Mn$_{6}$ZnGe in P$\bar{6}$m2, No. 187; GGA-PBEsol; density of states N(E) averaged over approximately E$_{F}$ ± 0.2 eV: 1.411 states/eV per atom; spin polarization around the Fermi energy: 53.26 %; largest on-site spin moment: 1.160 μ_B
YPt$_{2}$Sn in P6$_{3}$/mmc, No. 194; GGA-PBEsol; density of states N(E) averaged over approximately E$_{F}$ ± 0.2 eV: 0.441 states/eV per atom
Mo8Cr in I4/mmm, +2% biaxial strain in the (001) plane, other dimensions held; GGA-PBEsol; density of states N(E) averaged over approximately E$_{F}$ ± 0.2 eV: 0.663 states/eV per atom; strain energy E$_{s}$: 24.16 meV per atom; average in-plane stress (tensile positive): 12.20 GPa
ordered V$_{3}$Al$_{0.5}$Ga$_{0.5}$ in Amm2, No. 38, on the lattice of Ta6AlGa; r²SCAN; density of states N(E) averaged over approximately E$_{F}$ ± 0.2 eV: 1.067 states/eV per atom
Ti$_{2}$PtSe$_{6}$ in C2/m, No. 12, at 6 GPa; HSE06+D3(BJ); density of states N(E) averaged over approximately E$_{F}$ ± 0.2 eV: 0.065 states/eV per atom
Fe2AlB2 in Cmmm, +3.6% uniaxial strain along [100]; WC; density of states N(E) averaged over approximately E$_{F}$ ± 0.2 eV: 0.435 states/eV per atom; spin polarization around the Fermi energy: -5.38 %; largest on-site spin moment: 1.288 μ_B; vs experiment: unstrained Fe2AlB2 (Cmmm): ordered moment 1.19 μB (powder, for Fe, 2 K, saturation magnetization per Fe atom)
Ta$_{4}$InSnC$_{2}$ in P$\bar{6}$m2, No. 187; r²SCAN; density of states N(E) averaged over approximately E$_{F}$ ± 0.2 eV: 0.418 states/eV per atom; VRH shear modulus G: 91.92 GPa; VRH Young's modulus: 236.2 GPa; elastic stiffness coefficient c$_{11}$: 289.2 GPa; elastic stiffness coefficient c$_{12}$: 104.4 GPa; elastic stiffness coefficient c$_{13}$: 143.4 GPa
LuPt3Ge in P4mm; r2SCAN+rVV10; density of states N(E) averaged over approximately E$_{F}$ ± 0.2 eV: 0.350 states/eV per atom